First-principles data

* Ta2WVC4 (space group Pmm2, no. 25): HSE06 computed band gap 0.00 eV
* B2PAs (space group I-42d): PBEsol computed smallest direct gap 1.255 eV
* Pb2SiO4 (space group I4/mmm): MACE-MPA-0 (machine-learned potential) (remark: without LO-TO splitting) top optical phonon 655 cm-1
* TiNb2N3 (space group P6_3mc, no. 186): PET-OMAD-S (machine-learned potential) volume 12.6 Å³/atom
* ZnZr3Ti2 (space group P4/mmm, no. 123), cell parameters taken from MgZr3Ti2: LDA density of states within about 0.2 eV of the Fermi level 1.302 states/eV per atom
* SnWS4 (space group P-6m2, no. 187): r²SCAN+D3(BJ) (remark: doubtful: the gap is so narrow that the bands may be crossed or inverted) computed band gap 0.02 eV
* YAlN2 (space group P3m1, no. 156), (10-10) biaxial strain, ε = -1.5%: PBEsol computed band gap 1.83 eV
* MgNi2P2 (space group I4/mmm, no. 139): PBEsol phonon-limited resistivity at 300 K 15.4 μΩ cm
* 2H-SiC (space group P63mc), -4.5% uniaxial strain along [0001]: Vashishta (force field) volume 10.0 Å³/atom; vs observed: unstrained SiC (P63mc): volume = 10.34 Å³/atom (diffraction)
* Ti2InS (space group R3m): AM05 density of states within about 0.2 eV of the Fermi level 0.813 states/eV per atom, mean Fermi velocity 2.536 10⁵ m/s
* Ga2Al3N5 (space group R3m), at 6 GPa: PBEsol (remark: without LO-TO splitting) top optical phonon 852 cm-1
* Sb2S3 (space group P-3m1, no. 164): optB88-vdW volume 25.8 Å³/atom; vs observed: Sb2S3 (Pnma): volume = 24.16 Å³/atom (diffraction)